## Ru-Ni-Al compound RuNiAl2 [#123], +3% biaxial strain in the (001) plane, other dimensions held
PBEsol results
remark: without LO-TO splitting
highest zone-center phonon frequency: 377 cm-1

## IrPtSi2 (iridium platinum silicide) [#31]
SevenNet-0 (machine-learned potential) results
remark: without LO-TO splitting
highest zone-center phonon frequency: 332 cm-1

## MnFe3 [Pm-3m]
PBEsol results
remark: doubtful; without LO-TO splitting
highest zone-center phonon frequency: 206 cm-1

## W-Mo compound WMo [#65]
LAK results
remark: without LO-TO splitting
highest zone-center phonon frequency: 235 cm-1

## wurtzite GaAs [P63mc]
bond-order (force field) results
remark: without LO-TO splitting
highest zone-center phonon frequency: 309 cm-1
expt.: GaAs (P63mc): highest zone-centre phonon 267 cm⁻¹ (nanostructure, Raman scattering at room temperature)

## NaInO2 (sodium indium oxide) [#166]
PBEsol results
remark: without LO-TO splitting
highest zone-center phonon frequency: 474 cm-1

## NaAsNCl [#160]
PET-MAD-S 1.6 (machine-learned potential) results
remark: without LO-TO splitting
highest zone-center phonon frequency: 486 cm-1

## Cd5ZnS5Se [#3]
SevenNet-l3i5 (machine-learned potential) results
remark: without LO-TO splitting
highest zone-center phonon frequency: 276 cm-1